First-principles data

Al₁₂P₉SbAs₂ (Cm) was studied in PBE, where its atomic volume equals 22.0 A^3/atom. Within r²SCAN, MgZnHf₄N₆I₂ (I4/mmm) is found to have an atomic volume of 15.0 A^3/atom. Within WC, ScBiGa2O6 (R3) is found to have an atomic volume of 11.5 A^3/atom. Within PBEsol, YAlO3 (R-3c) is found to have an atomic volume of 10.0 A^3/atom. Experiment gives YAlO3 (P63/mmc) a volume of 12.34 Å³/atom (diffraction).